First-principles data

1. Th2CrN3 (Immm, No. 71): r²SCAN+rVV10 highest magnetic moment on any atom 2.19 μB, magnetic polarization J 0.00 T, unsigned degree of spin polarisation at E_F 0.0 %, energetic preference for ferromagnetism over the lowest-lying alternative ordering -274 meV per magnetic atom
2. Mn4Ni5Sb4 (P-43m): r²SCAN highest magnetic moment on any atom 3.89 μB, magnetic polarization J 0.94 T, unsigned degree of spin polarisation at E_F 6 %, energetic preference for ferromagnetism over the lowest-lying alternative ordering 109 meV per magnetic atom
3. MgAcSi (P4/nmm, No. 129): r²SCAN highest magnetic moment on any atom 0.23 μB, magnetic polarization J 0.11 T, unsigned degree of spin polarisation at E_F 8 %, energetic preference for ferromagnetism over the lowest-lying alternative ordering 13.5 meV per magnetic atom
4. PaLuAsTe2 (Cmcm, No. 63): r²SCAN highest magnetic moment on any atom 0.91 μB, unsigned degree of spin polarisation at E_F 64 %
5. Rh5MnSc2B2 (P4/mbm, No. 127): r²SCAN (remark: the magnetic order is undecided) highest magnetic moment on any atom 3.89 μB, magnetic polarization J 0.37 T, unsigned degree of spin polarisation at E_F 27 %, energetic preference for ferromagnetism over the lowest-lying alternative ordering 0.0 meV per magnetic atom
6. Ni2Ho2La (C2/m, No. 12): r²SCAN (remark: 4f moments left out; the magnetic order is undecided) highest magnetic moment on any atom 0.05 μB, magnetic polarization J 0.03 T, unsigned degree of spin polarisation at E_F 10 %, energetic preference for ferromagnetism over the lowest-lying alternative ordering 2.8 meV per magnetic atom
7. umangite (Cu3Se2): r²SCAN (remark: the magnetic order is undecided) highest magnetic moment on any atom 0.12 μB, magnetic polarization J 0.07 T, unsigned degree of spin polarisation at E_F 25 %, energetic preference for ferromagnetism over the lowest-lying alternative ordering 2 meV per magnetic atom
8. CrTb2N2S2 (I4/mmm, No. 139): r²SCAN (remark: 4f moments left out) highest magnetic moment on any atom 1.57 μB, magnetic polarization J 0.00 T, unsigned degree of spin polarisation at E_F 0.0 %, energetic preference for ferromagnetism over the lowest-lying alternative ordering -131 meV per magnetic atom
9. FeBrCl (P222_1, No. 17): r²SCAN+rVV10 highest magnetic moment on any atom 3.34 μB, magnetic polarization J 0.00 T
10. WCoBi3O9 (P2_1, No. 4): r²SCAN+U highest magnetic moment on any atom 2.87 μB, magnetic polarization J 0.00 T, energetic preference for ferromagnetism over the lowest-lying alternative ordering -4 meV per magnetic atom
11. Nb3V2Ge3 (P63/mcm): r²SCAN (remark: the magnetic order is undecided) highest magnetic moment on any atom 0.09 μB, magnetic polarization J 0.04 T, unsigned degree of spin polarisation at E_F 17 %, energetic preference for ferromagnetism over the lowest-lying alternative ordering 3 meV per magnetic atom
12. B19 TiAu (Pmma): r²SCAN+rVV10 highest magnetic moment on any atom 0.95 μB, magnetic polarization J 0.00 T, unsigned degree of spin polarisation at E_F 0.0 %, energetic preference for ferromagnetism over the lowest-lying alternative ordering -10 meV per magnetic atom; vs experimental value: ordered moment = 0.15 μB (orthorhombic Pmma, for Ti, neutron diffraction)